Crystal	Space group	System	Functional	Remark	Result	experiment
B₂Al₂NP₃	C2	-	RPA@r²SCAN	-	formation energy -0.51 eV per atom	-
Ga3AlN2Sb2	P3m1	-	hybrid DFT (HSE06)	-	density of states within about 0.2 eV of the Fermi level 0.243 states/eV per atom	-
Cu₂CdTiS₂Se₂	Fmm2	-	hybrid DFT (HSE06)	without LO-TO splitting	highest zone-center phonon 401 cm⁻¹	-
hexagonal InGaO₃	-	[0001]–[11-20] shear strain: +1.5%	PET-OMat-S (machine-learned potential)	-	energy relative to the unstrained cell 0.737 meV/atom; shear stress 1.310 GPa	-
Sr₂MgCu	P4mm	lattice fixed to that of Sr₂MgAg	DFT (PBEsol)	-	density of states within about 0.2 eV of the Fermi level 0.578 states/eV per atom; Drude plasma energy (mean over directions) 3.726 eV; Drude plasma energy (in the basal plane) 3.643 eV; Drude plasma energy (along c) 3.887 eV; resistivity times mean free path, ρλ (mean over directions) 20.09 10⁻¹⁶ Ω m²; resistivity times mean free path, ρλ (in the basal plane) 21.84 10⁻¹⁶ Ω m²	-
B7As2Sb5	R3m	-	hybrid DFT (HSE06)	-	volume 16.6 Å³ per atom	-
Nb₅Mo₃	P4/mmm	-	DFT (r2SCAN)	-	phonon-limited resistivity at 300 K 7.5 μΩ cm	-
TiTaC	P2₁/m	-	hybrid DFT (HSE06)	-	volume 13.4 Å³ per atom	-
Li₂AlH₅	P4/mmm	-	DFT-LDA	-	formation energy -0.25 eV per atom	-
Ti₃S₂O₄	C2/m	-	vdW-DF2	doubtful: the cell and its end members may not have kept one structure	energy of mixing from TiS2 and TiO2 in the P-3m1 structure 8.476 meV/atom	-
BiSbO₄ (bismuth antimonate)	I4₁/a	-	DFT (PBEsol)	-	formation energy -1.33 eV per atom	-
InGa3P3Sb	R3m	-	GFN1-xTB (tight binding)	without LO-TO splitting	highest zone-center phonon 355 cm⁻¹	-
Sc₄PSe₃	Pm-3m	(111) plane strained biaxially by +1%	DFT (PBEsol)	-	lowest optical phonon at the zone centre (negative if imaginary) 71.66 cm⁻¹	-
Ni₂AuCd	P4/mmm	uniaxially strained by -1% along [100]	r²SCAN+SOC	-	density of states within about 0.2 eV of the Fermi level 0.990 states/eV per atom; mean Fermi velocity 2.761 10⁵ m/s; energy relative to the unstrained cell 0.464 meV/atom; uniaxial stress, positive in tension -0.759 GPa	-
RbZn₂BO₃Cl₂	R32	at 6 GPa	DFT (PBEsol)	-	mean electronic relative permittivity 2.904; long-wavelength refractive index (mean over directions) 1.704; birefringence (extraordinary less ordinary index) -0.060	-
Pb₄CGe₃	P-4m2	(001) plane strained biaxially by +1.5%	vdW-DF3-opt2	-	volume 28.8 Å³ per atom	-
Zn₇Se₆Te	R3m	-	MACE-MPA-0 (machine-learned potential)	-	elastic constant C44 20.91 GPa; Poisson's ratio (Hill average) 0.304; longitudinal speed of sound in a polycrystal 4.103 km/s; transverse speed of sound in a polycrystal 2.175 km/s; elastic Debye temperature 249.0 K	-
InGa₅AlP₇	R3m	-	PET-MAD-S 1.6 (machine-learned potential)	-	volume 21.0 Å³ per atom	-
NaLuAs₂O₇	C2	-	DFT (r2SCAN)	doubtful	hole mass (harmonic mean over directions) 3.910 m_e	-
Sn₅SiO₁₂	Cm	-	optB86b-vdW	doubtful: it includes the strain energy of another functional's geometry	energy of mixing from SiO2 and SnO2 in the Ibam structure 49.78 meV/atom	-
LaBiO₂Se	P2₁/m	uniaxially strained by +3% along [001]	DFT (PBEsol)	-	volume 20.9 Å³ per atom	-
hexagonal close-packed zirconium	-	[11-20]–[0001] shear strain: +3%	DFT (r2SCAN)	-	mean distance to the nearest neighbour 3.152 Å; shortest distance from Zr to its first shell of neighbours 3.152 Å; longest distance from Zr to its first shell of neighbours 3.242 Å	-
Ca₅MgLa₄	P2/m	-	DFT (r2SCAN)	-	volume 38.6 Å³ per atom	-
Rh₇Al	Fm-3m	-	DFT (r2SCAN)	-	electron-phonon coupling constant λ 0.380; electrons' mean free path at 300 K 6.739 nm	-
akimotoite (magnesium metasilicate)	-	uniaxially strained by -1.5% along [1-100]	DFT (r2SCAN)	without LO-TO splitting	highest zone-center phonon 807 cm⁻¹	unstrained MgSiO3 (R-3): highest zone-centre phonon = 802 cm⁻¹ (powder, 293 K, Raman spectroscopy)
La₂Au₂Zn₄InGa	C222	-	AM05	-	formation energy -0.46 eV per atom	-
TaVTi₄Ga₂	I4/mmm	(001) plane strained biaxially by -1%	PBEsol+DMFT	-	largest lasting moment of a d shell in the paramagnet 1.255 μB; largest instantaneous moment of a d shell 2.197 μB; mass enhancement of the quasiparticles 1.639	-
NiC₂N₂SeS	Cm	uniaxially strained by -1.5% along [010]	HISS	-	magnetic moment 0.29 μB per atom	-
BaYAgSSe2	Cmcm	-	DFT (r2SCAN)	-	electron effective mass 0.60 electron masses	-
Mg4ZnO5	I4/m	+1.5% biaxial strain in the (100) plane, other dimensions held	DD-PBE0	-	theoretical band gap 5.99 eV	-
CaAg₂Se₂	P-3m1	-	OFR2	-	volume 22.4 Å³ per atom	-
AuAgCuZn	F-43m	-	DFT (r2SCAN)	-	lattice constant a 6.202 Å; density 12.08 g/cm³; mean distance to the nearest neighbour 2.686 Å	-